{"formula": "ZrMo3Te8", "sg": "Pm", "case": "Fe substituting for Mo (site 2 of 3), 1 in 6", "xc": "LDA", "density of states N(E) averaged over approximately E_F ± 0.4 eV [states/eV per atom]": 0.660, "total spin moment per cell [Bohr magnetons]": 0.000, "highest spin magnetic moment among all atomic sites [Bohr magnetons]": 0.000}
{"formula": "ilmenite-type lithium metatantalate", "case": "neutral Li monovacancy, 40-atom cell, from the pure elements", "xc": "PBEsol", "ΔE_f [eV]": 5.59}
{"formula": "Ta₂Nb₄HgSn", "sg": "Pm", "xc": "SevenNet-l3i5 (machine-learned potential)", "bulk modulus K [GPa]": 172}
{"formula": "ordered Ge₀.₅Si₀.₅O₂(010)", "sg": "Cmmm", "case": "12.2 Å film", "xc": "PBEsol", "γ_surf [J/m²]": 1.10}
{"formula": "HfTiGe2Si2", "sg": "C2", "case": "(100) surface, 8.7 Å film", "xc": "PBEsol", "density of states N(E) averaged over approximately E_F ± 0.2 eV [states/eV per atom]": 0.482}
{"formula": "α-cristobalite SiO2", "sg": "P41212", "case": "(001) surface, 8.8 Å film", "xc": "PBE", "remark": "doubtful: it includes the strain energy of another functional's geometry", "γ_surf [J/m²]": 1.95, "measured": "SiO2 (amorphous): mean surface energy = 0.259 J/m² (296 K, surface enthalpy, dried precipitated silica gel, heat of solution calorimetry)"}
{"formula": "Hg₂Zn₃S₄Se(112̄0)", "sg": "R3m", "case": "5.9 Å film", "xc": "PBEsol", "average nearest-neighbour interatomic distance [Å]": 2.322, "vertical distance between the film's topmost and bottommost nuclei [Å]": 4.538, "shortest interatomic distance d_min [Å]": 2.233}
{"formula": "Al₂NP", "sg": "R3̄m", "case": "neutral antisite Al on the P sublattice, 28-atom cell", "xc": "PBE", "density of states N(E) averaged over approximately E_F ± 0.4 eV [states/eV per atom]": 0.145}
{"formula": "Cu2Al3", "sg": "P-3m1", "case": "under +1.6% of biaxial strain in the (0001) plane", "xc": "r2SCAN", "density of states N(E) averaged over approximately E_F ± 0.4 eV [states/eV per atom]": 0.256}
{"formula": "Mg₂PtO₄", "sg": "Imma", "case": "neutral Mg monovacancy (4-fold site), 28-atom cell, from the pure elements", "xc": "SevenNet-0 (machine-learned potential)", "ΔE_f [eV]": 6.13}
{"formula": "ordered Sn₀.₅Ge₀.₅Se", "sg": "P2₁/m", "case": "atomically thin sheet, 2 layers", "xc": "rev-vdW-DF2", "m_e* [m₀]": 0.17}
{"formula": "Li₄Mg", "sg": "C2/m", "xc": "PBEsol", "formation energy per atom [eV/atom]": -0.02}
{"formula": "zirconium disilicide(110)", "sg": "Fddd", "case": "4.4 Å film", "xc": "PET-OMAD-S (machine-learned potential)", "γ_surf [J/m²]": 1.91}
{"formula": "TiCoGe", "sg": "P31m", "xc": "r2SCAN", "density of states N(E) averaged over approximately E_F ± 0.4 eV [states/eV per atom]": 0.655, "spin polarization near E_F [%]": -0.46, "highest spin magnetic moment among all atomic sites [Bohr magnetons]": 0.823}
{"formula": "ferroelectric LiNbO3", "sg": "R3c", "case": "(11-20) surface, 5.1 Å film", "xc": "PBEsol", "electron affinity [eV]": 2.78, "measured": "LiNbO3 (R3c): electron affinity = 1.5 eV"}
{"formula": "InGaSe2", "sg": "C2/m", "case": "sheet, 4 layers", "xc": "RPBE+D3", "calculated VBM–CBM gap [eV]": 0.96}
{"formula": "ZrMo₂S₆", "sg": "Cm", "case": "atomically thin sheet, 2 layers", "xc": "PBE", "density of states N(E) averaged over approximately E_F ± 0.2 eV [states/eV per atom]": 0.582}
{"formula": "manganese bismuthide", "sg": "P6₃/mmc", "xc": "rev-vdW-DF2", "calculated VBM–CBM gap [eV]": 0.00, "measured": "band gap = 0 eV (low-temperature phase, NiAs type, metallic, no gap)"}
{"formula": "NbMoSe₄", "sg": "Cm", "case": "neutral antisite Nb on the Mo sublattice, 36-atom cell", "xc": "r2SCAN+D3(BJ)", "remark": "doubtful", "density of states N(E) averaged over approximately E_F ± 0.4 eV [states/eV per atom]": 0.463}
{"formula": "ScPb₂TaO₆", "sg": "Pmm2", "case": "Pb-site Sn, 1 in 8", "xc": "PBEsol", "substitution energy [eV]": 0.10}
{"formula": "B1 rubidium bromide(110)", "case": "14.5 Å film", "xc": "PBEsol", "average nearest-neighbour interatomic distance [Å]": 3.359, "vertical distance between the film's topmost and bottommost nuclei [Å]": 12.01, "shortest interatomic distance d_min [Å]": 3.323}
{"formula": "WMoSSe₃", "sg": "P3m1", "case": "Se-site As (site 3 of 3), under -2% of biaxial strain in the (0001) plane, 1 in 12", "xc": "PBE+D3(BJ)", "substitution energy [eV]": 1.52}
{"formula": "YScN₂(110)", "sg": "P4/mmm", "case": "11.8 Å film", "xc": "PBE", "IP [eV]": 3.21}
{"formula": "calcium hydride bromide", "sg": "P4/nmm", "xc": "r2SCAN+D3(BJ)", "volume [Å³/atom]": 19.3, "measured": "volume = 19.62 Å³/atom (diffraction)"}
{"formula": "Zr₂Co₆Cu₆P₇", "sg": "Pm", "case": "P-site C (site 6 of 7), 7.14% C", "xc": "PBE", "density of states N(E) averaged over approximately E_F ± 0.4 eV [states/eV per atom]": 0.547, "spin polarization near E_F [%]": -1.91, "total spin moment per cell [Bohr magnetons]": 3.026, "highest spin magnetic moment among all atomic sites [Bohr magnetons]": 0.530}
{"formula": "In₂Ga₂AlSb₅", "sg": "C222₁", "xc": "PBEsol", "calculated VBM–CBM gap [eV]": 0.00}
{"formula": "GeGaSbTe₄", "case": "Ge-site Al in a sheet, 1 in 4", "xc": "PBE", "density of states N(E) averaged over approximately E_F ± 0.4 eV [states/eV per atom]": 0.375}
{"formula": "HfTiV₂O₈", "sg": "Pm", "xc": "LAK", "remark": "doubtful: it includes the strain energy of another functional's geometry", "formation energy per atom [eV/atom]": -3.08}
{"formula": "Al3GaO6", "sg": "Cm", "xc": "SevenNet-0 (machine-learned potential)", "formation energy per atom [eV/atom]": -2.74}
{"formula": "Ga₂CO(112̄0)", "sg": "P3m1", "case": "10.0 Å film", "xc": "MACE-MPA-0 (machine-learned potential)", "γ_surf [J/m²]": 0.73}
{"formula": "κ-Fe₃AlC", "sg": "Pm3̄m", "xc": "SevenNet-l3i5 (machine-learned potential)", "Hill-averaged shear modulus G_H [GPa]": 82.82, "polycrystalline Young's modulus (Hill) [GPa]": 218.3, "single-crystal elastic constant C11 [GPa]": 381.9, "single-crystal elastic constant C12 [GPa]": 109.0, "single-crystal elastic constant C44 [GPa]": 58.58, "Poisson's ratio (Voigt–Reuss–Hill average)": 0.318}
{"formula": "YSc₂AlN₄", "sg": "Cm", "xc": "PBEsol", "bulk modulus K [GPa]": 184}